Calculated properties

compound  space group  theory  average volume per atom [A^3/atom]  experiment
NaFeTiTe3  P-1  DFT (r2SCAN)  26.4  -
Ba3Ag2Zn9  Immm  DFT (r2SCAN)  23.3  -
ordered Ni3Ga1.5Al0.5  P21/m  DFT (r2SCAN)  11.6  -
Ba2ThHfO6  I4/m  DFT (r2SCAN)  16.4  -
BaLaAuTe3  Pnma  r2SCAN+rVV10  32.8  -
ordered K2.5Na0.5P  P63/mmc  r2SCAN+rVV10  34.7  -
Ge3As4  P-43m  DFT (r2SCAN)  23.3  -
Fr2KBiF6  Fm-3m  DFT (r2SCAN)  22.5  -
Sr2Ni4InSb3  P-4m2  DFT (r2SCAN)  20.5  -
Sr12Bi5P2  C2/m  r2SCAN+rVV10  42.3  -
ScHf2Zr7  Immm  DFT (r2SCAN)  23.1  -
MgNi5As2  Immm  DFT (r2SCAN)  13.2  -
Sr2TaNb4O9  P4/mmm  DFT (r2SCAN)  13.0  -
La4Ni2N  C2/m  DFT (r2SCAN)  23.5  -
NiCo2Se4  Fd-3m  DFT (r2SCAN)  16.9  -
Hf4AuZnN2  P-6m2  DFT (r2SCAN)  15.7  -
Sc10RuPd3  P63/mmc  DFT (r2SCAN)  20.6  -
Ta2Co3Ru3  Pmmm  DFT (r2SCAN)  13.5  -
AuNp2I8  P-1  r2SCAN+rVV10  41.7  -
YScS2  R-3m  DFT (r2SCAN)  19.4  -
GaSnI2Cl  Cmcm  r2SCAN+rVV10  34.0  -
Ba2Ag3In2  Cmcm  DFT (r2SCAN)  28.9  -
KTl2AgCl4  Imma  r2SCAN+rVV10  28.3  -
Ta2WZn  P4/mmm  DFT (r2SCAN)  16.4  -
yttrium oxysulfide  Immm  DFT (r2SCAN)  19.4  -
HfSeS  P21/m  r2SCAN+rVV10  24.0  -
YbAuAl  Pnma  DFT (r2SCAN)  20.6  -
ordered TiFe2Ge0.25Si0.75  R-3m  DFT (r2SCAN)  11.4  -
Sr8MgGa2  C2/m  DFT (r2SCAN)  42.8  -
CaInN  P4/nmm  DFT (r2SCAN)  18.3  -
C18H16Cl2N4O2S2  P-1  r2SCAN+rVV10  10.4  volume = 11.07 Å³/atom (300 K, diffraction)
ScFeRuSi2  I-4m2  DFT (r2SCAN)  15.0  -